With DFT (r2SCAN), we obtain for a (100) slab of tetragonal zirconium silicon selenide (ZrSiSe) in P4/nmm (film thickness 3.6 Å) a calculated band-gap energy of 0.00 eV. Calculations on Al4As3Sb in Amm2 with GW (G₀W₀@PBEsol) yield a calculated band-gap energy of 1.42 eV. With PBE0@PBE, we obtain for a (112̄0) slab of rhombohedral Zn₂SeTe in R3m (film thickness 6.3 Å) a calculated band-gap energy of 3.28 eV. As measured, bulk ZnSe0.5Te0.5 (alloy, F-43m) has a band gap of 2.12 eV. Calculations on a (100) slab of tetragonal Mg₃H₂Cl₄ in I4/mmm (film thickness 10.9 Å) with revPBE+D3(BJ) yield a calculated band-gap energy of 4.27 eV. With DFT-PBEsol, we obtain for SrPbZr2O6 in P4mm a calculated band-gap energy of 3.16 eV. Calculations on a (001) film of NiCu6 (about 8 Å thick ({311} on the underlying cubic axes)) with DFT (LDA) yield a calculated band-gap energy of 0.00 eV. With PBE+D3(BJ), we obtain for a sheet of ZrTiSn2S8 in P2 (1 layer) a calculated band-gap energy of 0.85 eV. With r2SCAN+rVV10, we obtain for orthorhombic antimony(III) selenide (Sb₂Se₃) in Pnma a calculated band-gap energy of 0.97 eV. Measurements on Sb2Se3 (Pnma) find a band gap of 1.2 eV (orthorhombic). Calculations on the (110) surface of In in Im-3m (5.4 Å film) with DFT (LDA) yield a calculated band-gap energy of 0.00 eV. When bulk In (I4/mmm) is measured, the band gap is 0 eV (a metal, no gap). With PBE0@PBE, we obtain for a (0001) slab of rhombohedral yttrium(III) oxide (Y₂O₃) in R3̄c (film thickness 7.5 Å) a calculated band-gap energy of 5.02 eV. Experimentally, bulk Y2O3 (Ia-3) has a band gap of 5.7 eV. With DFT (r2SCAN), we obtain for the (110) surface of δ-TiH2 in Fm-3m (4.7 Å film) a calculated band-gap energy of 0.00 eV. Measurements on bulk TiH2 (Fm-3m) find a band gap of 0 eV (metallic, no gap). With rev-vdW-DF2, we obtain for an ultrathin sheet of tetragonal PbMgO₂ in P4mm (number of layers: 2) a calculated band-gap energy of 1.56 eV.